Computed values

r²SCAN+SOC run on Cl6NaRb2Tl in R-3, No. 148 (remark: doubtful) finished: directional harmonic mean hole mass ⟨1/m_h*⟩⁻¹ = 1.923 mₑ
DFT (PBEsol) run on ordered BeZnS0.5Te1.5 in Pm, No. 6 (remark: doubtful) finished: ε(0) = 9.8
HISS run on Cr2MnSe4 in P-1, No. 2, (001) plane strained biaxially by -3% (remark: doubtful) finished: net magnetization = 0.00 μB per atom
PET-OMAD-S (machine-learned potential) run on ordered Mg0.6Zn0.4Se0.2Te0.8 in R3m, No. 160 finished: bulk modulus B = 40 GPa
DFT (r2SCAN) run on NiAs-type barium oxide in P63/mmc, No. 194 finished: a-axis lattice constant = 3.786 Å, c lattice constant = 6.615 Å, ρ = 6.203 g/cc, mean nearest-neighbour distance = 2.741 Å, mean separation ⟨d⟩ between barium and its 6 closest neighbors = 2.741 Å; vs measured: BaO (rock salt, Fm-3m): density = 5.992 g/cm³ (298 K, X-ray density)
DFT (PBEsol) run on GaAl3N3P in Amm2 finished: Hill shear modulus = 80.25 GPa, E_VRH = 204.3 GPa, Poisson's ratio (Voigt–Reuss–Hill average) = 0.273, Vickers hardness (empirical model) = 12.12 GPa, isotropic aggregate V_P = 8.400 km s⁻¹, shear sound speed (polycrystalline) = 4.696 km s⁻¹
BEEF-vdW run on SrCO3 (strontium carbonate) in R3m, No. 160, +1% strain applied along the [1-100] axis (remark: without LO-TO splitting) finished: maximum zone-center phonon frequency (no LO-TO splitting) = 1392 cm-1; vs measured: unstrained SrCO3 (Pnma): highest zone-centre phonon = 1546 cm⁻¹ (298 K, Raman spectroscopy)
DFT (r2SCAN) run on rock-salt rubidium chloride in Fm-3m, No. 225 finished: a-axis lattice constant = 6.614 Å, ρ = 2.776 g/cc, mean nearest-neighbour distance = 3.307 Å, mean separation ⟨d⟩ between chlorine and its 6 closest neighbors = 3.307 Å; vs measured: a = 6.6 Å, density = 2.818 g/cm³ (NaCl structure)
PBEsol+U run on HfN2OZr in I4mm, No. 107 (remark: doubtful) finished: electron effective mass m* = 0.32 mₑ
hybrid DFT (HSE06) run on SrTiNb2O8 in C2/m finished: avg. NN distance at the Ti site (6 neighbors) = 1.951 Å
DFT (r2SCAN) run on As2BaCrNi in I-4m2, No. 119, (100) plane strained biaxially by +1.2% (remark: doubtful) finished: c lattice constant = 13.38 Å, ρ = 6.158 g/cc, mean nearest-neighbour distance = 2.630 Å, minimum first-shell distance around As = 2.425 Å, longest As–neighbour distance in the first coordination sphere = 2.444 Å, strain perpendicular to the (100) plane = -0.633 %
rVV10 run on S3Se2Sn3Te in P3m1, No. 156 finished: elastic stiffness coefficient c33 = 32.44 GPa, elastic stiffness coefficient c44 = 8.16 GPa, Poisson's ratio (Voigt–Reuss–Hill average) = 0.309
HISS run on PtTe5 in P2/m, No. 10 finished: electronic DOS in a window of about ±0.4 eV centered on the Fermi energy = 0.130 states/eV per atom
DFT (r2SCAN) run on Al6FeGa2 in P-62m, No. 189 finished: net magnetization = 0.04 μB per atom
r²SCAN+D3(BJ) run on 3R-niobium diselenide in R3m, No. 160, (0001) plane strained biaxially by +1% finished: cell volume per atom = 22.4 Å³/atom; vs measured: unstrained NbSe2 (R3m): volume = 21.62 Å³/atom (diffraction)
r²SCAN+D3(BJ) run on C2BiO3 in C2/m, -1.6% biaxial strain in the (100) plane finished: calculated minimum direct energy gap = 2.718 eV